DFT results

vdW-DF2 gives lutetium pyrosilicate (Lu2Si2O7) (space group #227) a cell volume per atom of 10.5 Å3/atom. Measurements on Lu2Si2O7 (C2/m) find a volume of 12.51 Å³/atom (293 K, diffraction).
WC predicts that Mg2TiRh4In (space group #123) (remark: doubtful: the average over energy may be far from the value at the Fermi level itself, and can even change the other way) has an electronic DOS in a window of about ±0.2 eV centered on the Fermi energy of 0.236 states/eV per atom.